As measured, ScN (Fm-3m) has a highest zone-centre phonon of 340.7 cm⁻¹ (film, spectroscopic ellipsometry). Within MS2, zinc-blende ScN [F-43m] (remark: without LO-TO splitting) is found to have a top zone-centre optical mode of 507 cm⁻¹.
Within DFT-PBEsol, LaYO₃ [P3m1] (+3% uniaxial strain along [11-20]) (remark: without LO-TO splitting) is found to have a top zone-centre optical mode of 494 cm⁻¹.